formula, space group, system, theory, remark, result, lab value
CoCuS2Y4, Pm, -, PBEsol+DMFT, -, largest paramagnetic-state d-shell local moment at long times 0.287 Bohr magnetons; largest unscreened (instantaneous) d-shell local moment 1.464 Bohr magnetons; ratio of the quasiparticle effective mass to the band mass 1.161, -
InGa5N3PAs2, Cm, -, DFT (r2SCAN), -, density of states within about 0.4 eV of the Fermi energy 0.115 states/eV per atom; ΔH_mix relative to In6N3PAs2 (P31m) and Ga6N3PAs2 (P31m) 73.16 meV atom⁻¹, -
Pd9Sn2V, P4/mmm, -, DFT (LDA), -, density of states within about 0.4 eV of the Fermi energy 0.590 states/eV per atom; spin polarisation in the vicinity of the Fermi level 43.04 %; maximum site-projected spin moment 1.056 Bohr magnetons, -
BaMg3Ga2, P-1, "neutral Ba vacancy, 36-atom cell", hybrid DFT (HSE06), -, density of states within about 0.4 eV of the Fermi energy 0.432 states/eV per atom, -
Ba2NiPt (11-20), R3m, t_film = 4.3 Å, DFT (r2SCAN), doubtful: it includes the strain energy of another functional's geometry, surface energy 0.66 J/m2, -
Ge5Si4Sn3, Pm, -, DFT (r2SCAN), -, E_form 0.09 eV per atom, -
Co4Ni, Immm, -, PBEsol+SOC, -, total magnetic moment per atom 1.41 μ_B/atom, -
Al2CrRu3, Cmmm, -, MACE-MPA-0 (machine-learned potential), -, volume per atom 13.4 Å^3/atom, -
FePdTe2 (11-20), P-3m1, t_film = 8.0 Å, DFT (r2SCAN), -, density of states within about 0.2 eV of the Fermi energy 0.728 states/eV per atom; spin polarisation in the vicinity of the Fermi level 29.34 %; maximum site-projected spin moment 3.287 Bohr magnetons, -
O9Sc4Sr3, R3, "Cd-on-Sc substitution (Cd_Sc) (site 2 of 4), 1 out of 8", PET-OMat-S (machine-learned potential), -, substitution energy 7.30 eV, -
ordered Hg0.75Zn0.125Cd0.125Te, P1, -, DFT (r2SCAN), -, volume per atom 34.6 Å^3/atom, -
ordered Sr1.5Ca0.5GeS4, C2, -, DFT (r2SCAN), -, E_form -1.59 eV per atom, -
ordered Hf0.75Ti0.25S2, R-3m, "La-on-Hf substitution (La_Hf), 1 out of 12", SevenNet-l3i5 (machine-learned potential), doubtful: it includes the strain energy of another functional's geometry, substitution energy 0.79 eV, -
CdNa2STe (11-20), P3m1, t_film = 9.1 Å, hybrid DFT (HSE06), -, mean nearest-neighbour distance 2.649 Å; slab thickness d between the centres of the outermost atoms 7.812 Å; shortest interatomic distance d_min 2.439 Å, -
AsSc2, P-62m, -, HSEsol, -, density of states within about 0.2 eV of the Fermi energy 0.676 states/eV per atom, -
AcLaTe4Tl2, P2/m, -, hybrid DFT (HSE06), -, mean interatomic distance between tellurium and its 6 nearest neighbouring atoms 3.412 Å, -
MgTiNi2Sb2, I-42d, "Co substituting for Ni, 1 in 8", DFT (LDA), -, theoretical maximum bandgap in the neighbourhood of the Fermi energy 0.424 eV; theoretical gap between the highest occupied and lowest unoccupied levels 0.000 eV, "undoped MgTiNi2Sb2 (alloy, F-43m): band gap 0.22 eV (thermal activation of electrical conductivity)"
ordered MoS0.5SeTe0.5, P-6m2, "neutral antisite Mo on the Se sublattice (Mo_Se) (site 1 of 2), 36-atom supercell, referenced to the pure elements", rVV10, -, defect formation energy 4.27 eV, -
FePt2W (100), I4/mmm, t_film = 7.5 Å, DFT-PBEsol, -, surface energy 2.81 J/m2, -
K2MgSnTe4 (100), I-42m, t_film = 4.3 Å, hybrid DFT (HSE06), -, theoretical bandgap energy 2.51 eV, -
Pd3Se2Te8Ti2, P3m1, "neutral Te vacancy (V_Te) (site 8 of 8), 45-atom simulation cell", HSE06+D3(BJ), -, density of states within about 0.4 eV of the Fermi energy 0.436 states/eV per atom, -
FeHf3, Cmcm, -, DFT-PBEsol, -, density of states within about 0.4 eV of the Fermi energy 1.165 states/eV per atom, -
InGa3P2As2, Pmm2, "neutral As vacancy (next to 4 Ga), 32-atom cell, from the pure elements", hybrid DFT (HSE06), doubtful: it includes the strain energy of another functional's geometry, defect formation energy 3.81 eV, -
Hf3Pd3Zn2, P63/mcm, "In-on-Zn substitution (In_Zn), 1 out of 8", r2SCAN+rVV10, "doubtful: the average over energy may be far from the value at the Fermi level itself, and can even change the other way", density of states within about 0.4 eV of the Fermi energy 0.571 states/eV per atom, -
ordered Ga0.375Al0.625P0.5As0.5, R3m, "neutral As vacancy (V_As) (next to 4 Al), 48-atom supercell, referenced to the pure elements", hybrid DFT (HSE06), doubtful: it includes the strain energy of another functional's geometry, defect formation energy 4.48 eV, -
In5O9Y, Cm, -, SevenNet-l3i5 (machine-learned potential), doubtful: the cell and its end members may not have kept one structure, ΔH_mix relative to Y2O3 (C2/m) and In2O3 (C2/m) 1.473 meV atom⁻¹, -
RhPt3, I4/mmm, "(100) surface, 7.8 Å film", DFT (r2SCAN), -, surface energy 2.16 J/m2, -
Heusler Co2MnSi, Fm-3m, -, DFT-PBEsol, -, total magnetic moment per atom 1.25 μ_B/atom, "saturation moment per atom 1.268 μB (L2_1 full Heusler, 4 K, neutron diffraction)"
potassium metatantalate, Pm-3m, "Cs-on-K substitution (Cs_K), x_Cs = 14.3%", DFT-PBEsol, -, theoretical maximum bandgap in the neighbourhood of the Fermi energy 2.041 eV; theoretical gap between the highest occupied and lowest unoccupied levels 2.041 eV, "undoped KTaO3 (perovskite, Pm-3m): band gap 3.6 eV"
Ba2Cd2Cu2S5 (100), C2/m, t_film = 19.9 Å, hybrid DFT (HSE06), -, conduction band minimum below the vacuum level 2.18 eV, -
PPt5Sc, P4/mmm, "neutral Sc vacancy (V_Sc), 28-atom supercell, referenced to the pure elements", LAK, doubtful: it includes the strain energy of another functional's geometry, defect formation energy 4.36 eV, -
ordered Mg0.8Zn0.2In (101), P4/mmm, t_film = 6.3 Å, DFT-PBEsol, -, theoretical bandgap energy 0.00 eV, -